Simulation summary

## CoSi₂(111) (bare, Si-Co-Si termination), Sn atom (bonded to 4 N, and to Co and Si of the surface) of intact adsorbed Sn(NMe2)4, coverage 0.91 per nm²
RPBE ΔSCF on r²SCAN+rVV10 geometries results
remark: not checked against measurements; partly dissociated, with a bond stretched by over 18%; at best metastable, as a reacted form is lower
core-level Sn 3d5/2 binding-energy shift (relative to Sn bonded to 4 N in gaseous Sn(NMe2)4, after adding the adsorbate-free surface's work function): -0.23 eV

## 4H-SiC in P63mc, Be on C's site, 4H polytype, quasi-cubic (k) C site, charge +4, Be relaxed off the site, like an interstitial beside a vacancy, no free-carrier scattering, averaged over directions
r²SCAN + T-matrix and Boltzmann transport results
remark: this method missed its lab check on dopants that give free carriers; the defect's scattering is probably a little low
defect concentration for a 10% reduction in lattice thermal conductivity at 300 K: 3.7e+18 cm⁻³
defect concentration for a 50% reduction in lattice thermal conductivity at 300 K: 6.8e+19 cm⁻³

## H interstitial near the amorphous Al₂O₃/amorphous InGaZn₄O₇ interface, 1.7 Å into the amorphous InGaZn4O7 from interface 2, bonded to 1 O at charge +1, bonded to 2 Zn at charge -1
HSE results
remark: one site in one model; one charge is only metastable; its depth differs with its charge; this method missed its lab check; includes rebonding
ΔQ (+1/0): 12.5 amu^½ Å

## clean Mo(110) surface, pyridine adsorbed, 1.12 nm² cell, gas at 10 Pa
transition-state theory on optB88-vdW//r²SCAN+rVV10 results
remark: not checked against measurements
log10 of the equilibrium site occupancy (fraction of sites) by the intact molecule at 250 °C, neglecting reactions: 0.0

## lutetium and tantalum co-doped HfO₂, antipolar orthorhombic phase (Pbca), at 12.5% and 12.5% of cation sites, respectively, stress-free, one quasi-random Hf24Lu4Ta4O64 cell
HSE06 on r²SCAN+rVV10 geometries results
remark: not checked against measurements
highest occupied level relative to that of the polar Pca2_1 phase, aligned at the anions: -0.06 eV
ΔE_C relative to the polar Pca21 phase (aligned at the anions): -0.14 eV

## I41/amd TiO₂ (anatase) as a freestanding (101) slab 2 cation layers thick, bare
r²SCAN on r²SCAN+rVV10 geometries results
remark: not checked against measurements
surface energy σ (mean of both faces): 0.6 J m-2
magnitude of the vacuum-level step across the film: 0.00 eV

## an isolated pair of neutral Zn and In atoms, lowest electronic state found, head-on collision, by centre-of-mass energy
scalar-relativistic Hartree-Fock results
remark: not checked against measurements
apsis of the collision at 1 eV: 2.330 angstrom
apsis of the collision at 3 eV: 2.025 angstrom
apsis of the collision at 10 eV: 1.677 angstrom
apsis of the collision at 30 eV: 1.391 angstrom
apsis of the collision at 100 eV: 1.116 angstrom
apsis of the collision at 300 eV: 0.875 angstrom

## clean InAs(001)-β2(2×4), reaction AsH3(g) → AsH2* + H* (dissociative adsorption) at the two atoms of one dimer (bare As and bare As), the dimer is a top one, 2.96 nm² cell
rev-vdW-DF2//r²SCAN+rVV10 results
remark: not checked against measurements
pre-reaction adsorption energy, negative when bound: -0.40 eV
overall reaction energy, from the separated reactants to the product: 0.14 eV

## α-cristobalite SiO₂(101) with 4.9 Q³ silanols/nm², intact adsorbed Nb(OEt)5, coverage 0.61 per nm²
r²SCAN on r²SCAN+rVV10 geometries results
adsorbate-induced vacuum level shift relative to the adsorbate-free surface: -0.29 eV

## wurtzite-phase AlN in which phosphorus occupies 2.08% of the anion positions, stress-free, Al48PN47 cell
r²SCAN+rVV10 results
stiffened longitudinal acoustic velocity along c: 11.10 km/s

## the gas-phase reaction Ba(allyl)2 → Ba(allyl) + allyl
PBE0-D3(BJ) results
shortest Ba-C distance to the leaving ligand in the reactant: 2.850 angstrom
largest Ba-C separation between the centre and the leaving ligand in the reactant: 2.898 angstrom
cumulative Wiberg-Mayer bond order of the leaving ligand to the remaining fragment: 0.39
QTAIM charge of the leaving ligand in the reactant: -0.74 e
electronic dissociation energy to unrelaxed fragments: 254 kJ/mol

## Al₃V (vanadium trialuminide) in I4/mmm, V on Al's site paired with one Al vacancy, D022 structure
GGA-PBEsol results
remark: the same calculation in r2SCAN missed its lab check on diffusion in compounds; uses lower magnetic states in which it wasn't relaxed
E_f,eff (300 °C, stoichiometric composition): 2.81 eV

## fluorinated α-Al₂O₃(0001) (5.1 nm⁻² terminal F, 5.1 nm⁻² bridging F) with adsorbed NH₃, coverage 0.73 per nm², intact
rev-vdW-DF2//r²SCAN+rVV10 results
remark: not checked against measurements; a bond of the surface opens
adsorbate binding energy E_b (more negative = stronger binding): -1.55 eV

## thermal ALD of NiAl on Al/Ni-terminated NiAl(110) from Ni(tmeda)Cl2, then AlH(CH3)2, doses: 10 Pa for 2 s then 100 Pa for 10 s, with 5 s purges, tmeda: tetramethylethylenediamine
a mean-field microkinetic model on optB88-vdW//rev-vdW-DF2 (worse than guessing on published processes) results
remark: this model missed its lab check; the model has no sink for the precursor's carbon, so any that stays limits growth; saturation is unsure, as dense layers rebuild the surface; the cycles deposit an excess of the co-reactant's metal, with solid C favoured; the co-reactant alone keeps depositing its own metal
net Al loading per cycle at T = 400 °C: 1000 atoms/nm²
net Ni loading per cycle at T = 400 °C: 0.0059 atoms/nm²

## gas-phase ion-pair formation e⁻ + SnMe3(NC4H8) → SnMe2(NC4H8)⁺ + CH3⁻ + e⁻, ligand: pyrrolidino
PBE0-D3(BJ)//ωB97X-D3(BJ) results
remark: not checked against measurements
thermodynamic energy threshold E_thr at 0 K: 8.69 eV

## Cl at the Σ7 (213̄0)[0001] STGB of Ru (hcp), substituting for Ru, 3.28 solute atoms per nm²
PBEsol + Landauer transport results
remark: the same calculation in r2SCAN missed its lab check on pure metals' clean boundaries; the solute changed the boundary's structure
segregation-induced change in GB specific resistance: 0.409 fΩ m²
areal resistance: 0.990 fΩ m²
average reflection probability R: 59.1 %
Landauer conductance per unit area: 0.5968 ×10¹⁵ S/m²

## surface reaction TaCl₅_ads + Al_ads → TaCl₄_ads + AlCl_ads on Al-terminated Al₃Ta(110)
harmonic transition-state theory on rev-vdW-DF2 results
remark: this method missed its lab check on barriers; a lower path, on which other bonds change too, may exist
log10 k_fwd (s⁻¹ per site, unit coverages) at 200 °C: 4.3
log10 k_fwd (s⁻¹ per site, unit coverages) at 300 °C: 5.9
log10 k_fwd (s⁻¹ per site, unit coverages) at 400 °C: 6.9

## HfCoP in Pnma, axes b < a < c
r²SCAN results
a-axis lattice constant: 6.240 angstrom
b: 3.652 angstrom
unit-cell parameter c: 7.048 angstrom
measured: a = 6.295, b = 3.668, c = 7.175 Å (on the paper's own axes)

## amorphous Si3N4 with 4.3 NH2 and 4.3 NH per nm², carrying the product of N-H* + RuCp2 → N-Ru(C5H5)* + CpH, H2 adsorbed, 1.16 nm² cell, gas at 10 Pa
transition-state theory on r²SCAN+rVV10 results
remark: not checked against measurements; one patch of a glass that a learned potential made; the reference surface relaxed to a lower form; the slab has a lower form
log10 of the equilibrium site occupancy (fraction of sites) by the intact molecule at 250 °C, neglecting reactions: -8.1

## bare RuAl(110), C atom (in C4H4S; bonded to H, C and S, and to Al and Ru of the surface) of reacted thiophene (rearranged), coverage 1.00 per nm²
r²SCAN ΔSCF on r²SCAN+rVV10 geometries results
remark: its lab check passed, but had no case like this; other products may be lower
C 1s core-electron binding energy (CEBE) from E_F on a scale anchored to one measured line: 284.43 eV

## Si (silicon), interstitial Ir atom (Irᵢ), in its lowest form at each charge
DD-r²SCAN results
ΔV_rel (q = -1, E_F = E_V): 8.2 Å³
ΔV_rel (q = -1, E_F = E_C): 10.9 Å³
dΔE_f/dε for (001) in-plane biaxial strain (positive in tension), q = -1, ε_F = 0 at the VBM: -64 meV/%
formation energy strain slope, uniaxial tension ∥ [110], q = -1, E_F − E_VBM = 0: -30 meV/%

## reaction SiN(CH3)2* → N(CH3)2* + Si* on Si-terminated tetragonal WSi2(112)
r²SCAN+rVV10//rev-vdW-DF2 results
remark: not checked against measurements
Δ_rE for separately adsorbed species: -0.46 eV

## AlN (aluminum nitride), vacancy-mediated Ge diffusion on the Al sublattice, path: the lowest for long-range travel within one plane, charge -2
r²SCAN results
remark: a rival form or path lies close; not checked against measurements
migration energy E_m at ΔV/V_0 = -1.5% (hydrostatic): 2.428 eV
migration energy E_m at ΔV/V_0 = +1.5% (hydrostatic): 2.484 eV
migration energy at -2% biaxial strain in the (001) plane: 2.294 eV
migration energy at +2% biaxial strain in the (001) plane: 2.620 eV
migration energy at -1% strain under uniaxial stress along [100], most favorable orientation: 2.317 eV
migration energy at +1% strain under uniaxial stress along [100], most favorable orientation: 2.434 eV

## clean W(110) surface, NH3 adsorbed on a full inhibitor layer of acetylacetone (enol) (bound by Hacac → C5H7O2* + ½ H2; 2.7 per nm²), 1.48 nm² cell
optB88-vdW//r²SCAN+rVV10 results
remark: r2SCAN+rVV10 missed its lab check on layers' densities and losses
molecular adsorption energy (negative if bound): -0.35 eV

## a-InGaZnO₄ (6.9 OH/nm²), surface O atom (bonded to H and Ga, and to Hf of the adsorbate; 0.7 Å below the adsorbate-free surface's top heavy atom) beside intact adsorbed HfCl4, coverage 0.86 per nm²
r²SCAN ΔSCF on r²SCAN+rVV10 geometries results
remark: its lab check passed, but had no case like this; one small patch, and a learned potential made the glass; the surface is metastable, as it has a lower form; a bond of the surface opens
binding energy E_b of the oxygen 1s level with respect to the vacuum level of the surface without adsorbates (calibrated to one measured line): 536.83 eV
O 1s core-level shift with respect to the substrate line: 2.28 eV
initial-state component of the O 1s binding energy shift with respect to the substrate line: 0.95 eV
final-state contribution to the O 1s core-level shift relative to the substrate peak: 1.33 eV

## the aqueous cleavage of the Ge-H bond of GeH(SiH3)(OH)-H (a cluster model of SiGe) by HF2⁻, 3 further explicit waters, etchant at 1 mol/L, associative path
ωB97M-V/SMD//B3LYP-D4 results
remark: this method missed its lab check
relative electronic energy of the pre-reactive complex (separated reactants set to zero): -33.6 kJ/mol
electronic energy of TS1 (Ge–F bond formation and 2 H transfers) relative to the separated reactants: 0.0 kJ/mol
ΔE_el(separated reactants → intermediate adduct): -20.8 kJ/mol
relative electronic energy of TS2 (Ge–H scission with H transfer, separated reactants = 0): 57.1 kJ/mol
electronic energy of the post-reactive complex measured from the reactants at infinite separation: -51.3 kJ/mol

## electron-attachment-induced cleavage of vapor-phase YF₃ into neutral YF₂ and the atomic fluorine anion
ωB97M-V//ωB97X-D3(BJ) results
remark: not checked against measurements
thermodynamic energy threshold E_thr at 0 K: 3.38 eV

## CH3OH adsorbed on Si-terminated hexagonal MoSi2(10-11)
rev-vdW-DF2 results
remark: this method missed its lab check
adsorption energy ΔE_ads (exothermic negative): -0.63 eV
formation energy relative to CH₄(g), H₂O(g) and H₂(g): 0.54 eV

## a-Ta₂O₅ (4.7 OH/nm²), reaction [C2H5O]* + Ru(EtCp)2 → EtCp* + [C2H5O]Ru(EtCp) (Ru(EtCp)2 = bis(ethylcyclopentadienyl)ruthenium) at a full inhibitor layer of ethanol (bound by EtOH + OH* → C2H5O* + H2O; 4.7 per nm²), 1.27 nm² cell, gas at 10 Pa
transition-state theory on HSE06-D3(BJ)//r²SCAN+rVV10 results
remark: not checked against measurements; from a constrained structure, not a true saddle; one patch of a glass that a learned potential made; the products lie above the transition state; the slab has a lower form; with estimated vibrations
k_B T² d ln k/dT for the reaction from the adsorbed state at 250 °C: 2.88 eV
lg(k/s⁻¹) for the reaction starting from the adsorbed state, 250 °C: -15.7
log10 of the reactive sticking coefficient at 250 °C: -28.4

## gas-phase dissociation Zn(OH)(iPr-amd) → Zn(iPr-amd) + OH, iPr-amd: N,N'-diisopropylacetamidinato
B2GP-PLYP-D3(BJ)//ωB97X-D3(BJ) results
remark: not checked against measurements
BDE(0 K): 4.28 eV

## otherwise bare Ge(001)-(2×1), reaction C2H5* → H* + C2H4(g) (β-hydride elimination; the group's β H atom goes to a surface Ge atom that is two bonds from its site) at the two atoms of one dimer (Ge-C2H5 and Ge-H), 2.56 nm² cell
RPBE//r²SCAN+rVV10 results
remark: not checked against measurements
reaction energy including product desorption: 1.35 eV
E_rxn, adsorbed final state, no desorption: 1.31 eV
product desorption energy: 0.04 eV

## monoclinic HfO2 in P21/c, interstitial C, charge +2, atom: C with 2 O at 1.32 to 1.34 Å and 2 Hf at 2.35 to 2.62 Å, part of the defect
r²SCAN ΔSCF results
remark: such values missed their lab check
initial-state C 1s binding-energy shift with respect to the C interstitial with charge +4: -3.06 eV